DFT results

We ran PBEsol on a (110)-oriented surface of yttrium scandium nitride Y2Sc3N5 (space group No. 139) (7.0 Å thin film) and found that its electron affinity is 3.13 eV. When a TaSi3C4(11-20) slab (space group No. 156) (6.3 Å thin film) is calculated with PBEsol, the electron affinity is 4.22 eV. We ran PBE+U on a (100)-oriented surface of cadmium zinc sulfide CdZn2S3 (space group No. 119) (3.9 Å thin film) and found that its electron affinity is 3.59 eV. When a (100) film of yttrium oxide Y2O3 (about 11 Å thick, with sulfur in place of the outermost oxygen) is calculated with r²SCAN, the electron affinity is 2.89 eV. We ran PBE0@PBE on the (10-10) surface of Mg6SeTe5 (space group P-3m1) (3.6 Å film) and found that its electron affinity is 3.39 eV. Measurements on AlN (wurtzite, P63mc) find an electron affinity of 1.9 eV (298 K). When the (10-10) surface of layered hexagonal AlN (space group P63/mmc) (8.6 Å film) is calculated with PBE, the electron affinity is 3.01 eV. We ran r²SCAN on a (11-20)-oriented surface of potassium platinum carbide K2PtC2 (space group No. 164) (5.2 Å thin film) and found that its electron affinity is 0.37 eV. As measured, ZrSe2 (P-3m1) has an electron affinity of 5.02 eV ((001) face, photoemission threshold minus known band gap). We ran HSE06 on a (100)-oriented surface of zirconium selenide ZrSe2 (space group No. 14) (12.8 Å thin film) and found that its electron affinity is 5.00 eV. When a 2H-SiC(10-10) slab (d_slab = 13.3 Å, hydrogen termination) is calculated with HSE06@PBE, the electron affinity is 1.96 eV. In the lab, BN (cubic, F-43m) shows an electron affinity of -0.3 eV. When a sheet of rhombohedral BN (layer count 3) is calculated with r²SCAN (remark: doubtful), the electron affinity is 1.05 eV. When a sheet of BiSbTe3 is calculated with HSE06@PBE, the electron affinity is 4.06 eV. When a ZnSiN2(11-20) slab (space group No. 156) (4.6 Å thin film) is calculated with HSE06@PBE, the electron affinity is 4.02 eV. Experiment gives AlAs (F-43m) an electron affinity of 3.5 eV (approximate value). We ran PBE+D3(BJ) on the (110) surface of zinc-blende AlAs (space group F-43m) (4.0 Å film) and found that its electron affinity is 3.76 eV. When SrSe (Fm-3m) is measured, the electron affinity is 1.77 eV (temperature dependence of conductivity and thermionic emission). When a rock-salt SrSe(110) slab (13.2 Å thin film) is calculated with PBE0@PBE, the electron affinity is 1.69 eV. We ran PBE+D3(BJ) on a sheet of ordered InTe0.5Se0.375S0.125 (remark: doubtful) and found that its electron affinity is 3.85 eV. We ran PBE+D3(BJ) on the (11-20) surface of GaAlO3 (space group R3c) (7.3 Å film) and found that its electron affinity is 4.88 eV. When a (10-10)-oriented surface of indium gallium phosphide InGa2P3 (space group No. 186) (3.4 Å thin film) is calculated with PBEsol, the electron affinity is 3.47 eV. When the (110) surface of CdO (space group F-43m) (7.1 Å film) is calculated with LDA, the electron affinity is 5.50 eV. We ran HSE06@PBE on a sheet of GeSSe (remark: doubtful) and found that its electron affinity is 5.79 eV. We ran PBE on a PtSTe(11-20) slab (space group No. 156) (3.8 Å thin film) and found that its electron affinity is 4.07 eV. We ran r²SCAN on a (010)-oriented surface of hafnium molybdenum oxide HfMoO5 (space group No. 8) (9.6 Å thin film) and found that its electron affinity is 5.46 eV. As measured, MgO (Fm-3m) has an electron affinity of 1 eV. We ran PBE+D3 on a (110)-oriented surface of magnesium oxide MgO (space group No. 225) (6.0 Å thin film) and found that its electron affinity is 2.76 eV. We ran LDA on a sheet of WSTe (space group No. 160) (layer count 2) (remark: doubtful) and found that its electron affinity is 3.34 eV. We ran PBE on a chalcopyrite In0.5Ga0.5P(110) slab (space group No. 122) (4.0 Å thin film) and found that its electron affinity is 3.67 eV. In the lab, the (100) surface of Ga2O3 (C2/m) shows an electron affinity of 4 eV (single crystal, (100) face, photoemission spectroscopy). We ran HSE06@PBE on a monoclinic Ga2O3(100) slab (17.9 Å thin film) and found that its electron affinity is 4.43 eV. When an Al2NP(11-20) slab (space group No. 156) (7.0 Å thin film) is calculated with PBE, the electron affinity is 3.79 eV. We ran PBEsol on a sheet of As2S3 (space group P21/c) (2 layers) and found that its electron affinity is 4.13 eV. We ran PBEsol on an In2AlP2As(010) slab (space group No. 8) (10.3 Å thin film) and found that its electron affinity is 4.27 eV. We ran optB88-vdW on an ordered Sn0.5Ge0.5Se0.5Te0.5(11-20) slab (space group No. 160) (4.2 Å thin film) and found that its electron affinity is 4.11 eV. When the Zr(Hf) defect in a sheet of HfNCl (substituted fraction x = 1/8) is calculated with HSE06, the electron affinity is 4.08 eV. We ran LDA on a Be3ZnSTeSe2(010) slab (space group No. 8) (3.8 Å thin film) and found that its electron affinity is 3.75 eV. When a Pb3S2Se(11-20) slab (space group No. 164) (4.3 Å thin film) is calculated with PBEsol, the electron affinity is 3.19 eV.